* K1 Sc1 Se1 Te1(11$\bar{2}$0) surface [R3m], 8.2 Å thick: hybrid DFT (HSE06) calculated band gap 2.4 eV
* Co2 Eu1 P2 [I4/mmm]: optPBE-vdW calculated band gap 0.0 eV; vs observed: band gap = 0 eV (a metal, no gap)